DFT results

Within rVV10, monoclinic C28H16N2 in #15 is found to have a volume of 10.0 Å³/atom. In experiments on it, the volume is 10.38 Å³/atom (190 K, diffraction).

orthorhombic Au2CdGeS4 in #31 (-1.6% biaxial strain in the (100) plane) was studied in WC, where its calculated smallest direct gap equals 1.289 eV.

trigonal Sc2AuGa3 in #156 (+5.4% shear strain between [0001] and [11-20]) was studied in HSE06, where its calculated band gap equals 0.00 eV.

CoPt3Al12 in P4/mmm was studied in r2SCAN, where its lattice constant a equals 3.860 Å, its lattice constant c equals 15.44 Å, its density equals 6.984 g/cm³, its mean distance to the nearest neighbour equals 2.697 Å, its shortest distance from Pt to its first shell of neighbours equals 2.725 Å and its longest distance from Pt to its first shell of neighbours equals 2.797 Å.

Within optPBE-vdW, BaPb in P63/mmc is found to have an energy of formation of -0.44 eV/atom. Experimentally, BaPb (Cmcm) has a formation enthalpy of -150 kJ/mol.

Cs2NaVClF5 in I4mm (spins alternating (101) planes) was studied in HSE06, where its largest spin moment on one atom equals 1.866 μB.

Within MACE-MPA-0 (machine-learned potential), NaAgMnH6 in F-43m is found to have a lowest optical phonon at the zone centre (negative if imaginary) of -563.6 cm⁻¹.

Within PET-OMat-S (machine-learned potential), Zr2TiWN4 in C2/m is found to have a bulk modulus of 275 GPa.